{"formula": "LiGaO2", "sg": "#141", "experiment": "LiGaO2 (orthorhombic, class 2mm, Pna21): density = 4.19 g/cm³", "xc": "r²SCAN+rVV10", "density [g/cm³]": 5.28, "energy above competing phases [meV/atom]": 39, "cohesive energy [eV/atom]": 4.80}
{"formula": "TiZnGa2", "sg": "#123", "case": "H interstitial", "xc": "r²SCAN", "binding energy of one added H atom [eV]": -1.03, "volume that one added H atom takes up [Å³]": 3.4, "change of the cell's net moment with one H atom added [μB]": 0.00}
{"formula": "BaCaGeO4", "sg": "#62", "xc": "an estimate of Ce³⁺'s light (PBEsol ΔSCF and a learned potential's force constants, scaled to measurement)", "estimated energy of Ce³⁺'s 5d-4f emission [eV]": 2.83}
{"formula": "CuFe6Cr2Te6", "sg": "#2", "xc": "r²SCAN", "volume [Å³/atom]": 20.5}
{"formula": "ordered InSb0.5P0.5", "sg": "#122", "case": "H interstitial", "xc": "r²SCAN+rVV10", "volume that one added H atom takes up [Å³]": 13.8, "change of the cell's net moment with one H atom added [μB]": 0.94}
{"formula": "Nb3Ru", "sg": "Fm-3m", "xc": "BEEF-vdW", "formation energy [eV/atom]": -0.21}
{"formula": "CsK2SnBS5", "sg": "P-1", "xc": "r²SCAN+rVV10", "density [g/cm³]": 2.96, "energy above competing phases [meV/atom]": 17, "cohesive energy [eV/atom]": 3.85}
{"formula": "Cu2Mg7O9", "sg": "I4/mmm", "case": "ion: O, by: vacancy, directions: 1", "xc": "r²SCAN+U (on a learned potential's structures, which DFT didn't relax again where its forces were small, with any size correction from that potential's own relaxations)", "remark": "here with no correction for the supercell's size", "migration barrier for O by vacancies along the easiest path [eV]": 3.11}
{"formula": "Pt5InSi", "sg": "#123", "case": "(001) slab", "xc": "r²SCAN", "surface energy [J/m2]": 1.69}
{"formula": "Co2Ta5O14", "sg": "#136", "xc": "r²SCAN", "formation energy [eV/atom]": -2.72}
{"formula": "Mg3As2", "sg": "Ia-3", "experiment": "volume = 23.43 Å³/atom (diffraction)", "xc": "r²SCAN+rVV10", "volume [Å³/atom]": 23.4}
{"formula": "RbGeCl3", "sg": "#11", "xc": "r²SCAN+rVV10", "magnetic moment [μB/atom]": 0.00}
{"formula": "GaTi3O8", "sg": "#2", "xc": "r²SCAN+U", "remark": "the magnetic order is undecided", "magnetic moment [μB/atom]": 0.08}
{"formula": "Ag8Cd3MnSn4Te12S4", "sg": "#6", "xc": "r²SCAN+rVV10", "shear modulus [GPa]": 13, "Young's modulus [GPa]": 35}
{"formula": "ordered Hf0.8Zr0.2N", "sg": "#87", "xc": "r²SCAN", "elongation of the equilibrium shape": 1, "flatness of the equilibrium shape": 1, "mean surface energy of the equilibrium shape [J/m²]": 1.63, "formation energy of a 5 nm particle [eV per atom]": -1.718, "sphericity of the equilibrium shape": 0.81}
{"formula": "La16Rh15In8B", "sg": "#44", "xc": "GGA-PBEsol", "shear modulus [GPa]": 27, "Young's modulus [GPa]": 73}